Calculated properties

| compound | symmetry | case | functional | remark | result | measured |
|---|---|---|---|---|---|---|
| WMoP2As2 | Cm, no. 8 | - | PET-OMAD-S (machine-learned potential) | without LO-TO splitting | top zone-centre optical mode 428 cm⁻¹ | - |
| zirconium nitride chloride | - | atomically thin sheet, biaxial strain ε$_∥$ = +2.4% | r2SCAN | - | E$_{vac}$ − E$_{CBM}$ 4.8 eV | - |
| Ga$_2$AlB$_3$N$_6$ | Amm2, #38 | under 1.5 GPa | PBE+D3(BJ) | - | lattice parameter a 6.330 angstrom; lattice parameter b 2.771 angstrom; c lattice constant 15.17 angstrom; ρ 3.532 g/cm³; nearest-neighbor distance averaged over all atoms 1.565 angstrom; shortest Al–X distance (X in the first shell) 1.702 angstrom | - |
| ZnAlGaSe4 | I-4 | - | PBEsol+D3 | - | calculated bandgap 1.9 eV | - |
| YGaAl$_2$N$_4$ | P$\bar{4}$2m, #111 | cell parameters taken from ScGaAl$_2$N$_4$ | HSE06 | - | calculated E$_g$ (direct) 4.322 eV | - |
| InGa$_2$As$_2$Sb | P3m1, #156 | - | PET-OMat-S (machine-learned potential) | without LO-TO splitting | top zone-centre optical mode 233 cm⁻¹ | - |
| BiSbSTe2 | R3m | - | LDA | - | m$_e$* 0.32 m_0 | - |
| Ge$_3$TiO$_8$ | C2/m, #12 | - | PBEsol | - | cell volume per atom 10 A^3/atom | - |
| titanium(III) fluoride | - | atomically thin sheet, biaxial strain ε$_∥$ = +2% | PBEsol | doubtful: a reported test of magnetic order or of stability may not show what is said of it | net magnetization 0.2 μB/atom | - |
| WMoGeSi$_3$ | Pm, #6 | (001) plane strained biaxially by +2% | PBEsol | - | cell volume per atom 14 A^3/atom | - |
| chalcopyrite AgAlSe2 | I-42d | at 1.5 GPa | PBE | - | calculated bandgap 1.2 eV | AgAlSe2 (I-42d) at ambient pressure: band gap 2.55 eV |
| SrAs$_2$O$_6$ | P$\bar{3}$1m, #162 | under 2 GPa | LDA | - | minimum optical phonon frequency ω$_{min}$ at the Γ point (imaginary modes negative) 141.3 cm⁻¹ | - |
| MgCdSe2 | P3m1 | +1.5% biaxial strain in the (11-20) plane | PET-OMat-S (machine-learned potential) | - | strain energy E$_s$ 2.691 meV/atom; average in-plane stress (σ$_{xx}$ + σ$_{yy}$)/2 (tensile > 0) 1.026 GPa | - |
| silicon carbide | R$\bar{3}$m, #166 | - | PBE | - | cell volume per atom 11 A^3/atom | SiC (R3m): volume 10.35 Å³/atom (diffraction) |
| boron nitride | P$\bar{6}$m2, #187 | - | rSCAN | - | calculated E$_g$ (direct) 5.010 eV | BN (hexagonal layered, P63/mmc): smallest direct gap 6.36 eV (film, 300 K, photocurrent excitation spectroscopy) |
| GaAlSb2 | P3m1 | - | LDA | - | elastic tensor component C$_{33}$ 121.4 GPa; elastic tensor component C$_{44}$ 25.86 GPa; ν$_H$ 0.257; empirically estimated Vickers hardness 4.914 GPa; longitudinal sound speed in the polycrystalline material 4.448 km/s; polycrystalline shear wave velocity 2.543 km/s | Al0.5Ga0.5Sb (alloy, F-43m): Knoop hardness 335 kgf/mm² (polycrystal) |